Task: estimate the LDA result for rhombohedral Mg (R-3m).
Answer: N(E) within ~0.2 eV of E_F 0.400 states/eV per atom

Q: What does MACE-MPA-0 (machine-learned potential) give for trigonal Ga3Sc2AlPN5 (P3)?
A: The transverse sound velocity v_t of the polycrystalline aggregate is 3.342 km/s and the Debye temperature derived from elastic moduli is 465.8 K.

Q: What does LDA give for orthorhombic W2MoGeSi5(010) surface (Fmm2) (6.8 Å slab)?
A: The N(E) within ~0.2 eV of E_F is 0.723 states/eV per atom.

Task: estimate the PBEsol result for rhombohedral Na4PBr (R-3m).
Answer: calculated HOMO-LUMO gap 0.000 eV

Q: What does WC give for a sheet of Pb3Si2C3 (P3m1) (2 layers)?
A: The calculated E_g is 0.00 eV.

Task: estimate the r2SCAN result for cubic BaSrHfTiO6 (F-43m).
Answer: calculated widest DOS gap near the Fermi level E_F 2.950 eV and calculated HOMO-LUMO gap 2.950 eV

Task: estimate the MACE-MPA-0 (machine-learned potential) result for ScNbB2 (Pmn21) (remark: without LO-TO splitting).
Answer: highest-frequency Γ mode without LO–TO splitting 601 cm-1

Q: What does PBEsol give for orthorhombic Mg2Cd2S2TeSe (Cmm2)?
A: The harmonic mean of the directional hole effective masses is 0.344 m_e and the mixing energy relative to MgCdSSe and MgCdSTe in the Pmm2 structure is 5.887 meV/atom.

Task: estimate the PBE result for monoclinic RbKLa2Te4 (C2/m).
Answer: harmonic mean of the directional hole effective masses 0.503 m_e, Voigt–Reuss–Hill shear modulus 13.91 GPa, Hill Young's modulus E_H 35.04 GPa, Poisson's ratio from the Hill-averaged bulk and shear moduli 0.260 and longitudinal sound velocity v_l (polycrystalline) 3.036 km/s

Q: What does LDA give for rhombohedral ScIn2GaN4(11-20) surface (R-3m) (4.8 Å slab)?
A: The calculated E_g is 0.00 eV.

Task: estimate the PBEsol result for the (11-20) surface of Co3Ge2 (P-6m2) (7.8 Å film).
Answer: surface energy γ 1.74 J/m2

Task: estimate the MACE-MPA-0 (machine-learned potential) result for I substituting for S (next to 6 Mg) in Cd4Mg2S3Se3 (P-3m1) (1 in 9).
Answer: substitutional energy 1.00 eV

Q: What does PBE give for the (110) face of stishovite (SiO2) (P42/mnm) (8.9 Å slab)?
A: The EA is 4.27 eV.
In the lab, SiO2 (amorphous) shows an electron affinity of 0.9 eV (298 K).

Task: estimate the HSE06@PBE result for a nitrogen atom occupying an oxygen lattice site (N_{O}) (next to 1 Al and 2 Ga) in monoclinic GaAlO3 (P21) (N doping level: 5.56%) (remark: doubtful).
Answer: calculated widest DOS gap near the Fermi level E_F 2.981 eV
Experiment gives GaAlO3 (alloy, R-3c) a band gap of 6.45 eV (film, XPS energy-loss onset).

Task: estimate the TPSS result for a neutral arsenic-site vacancy (V_{As}) in trigonal Al3PAsSb (P3m1) (24 atoms/cell) (remark: doubtful: the moment doesn't fit the electron count, so bands are partly filled on this k-mesh).
Answer: total spin magnetic moment of the cell 0.765 Bohr magnetons and highest spin magnetic moment among all atomic sites 0.044 Bohr magnetons

Q: What does WC give for orthorhombic BaSrHgBi2 (Ima2)?
A: The N(E) within ~0.4 eV of E_F is 0.252 states/eV per atom.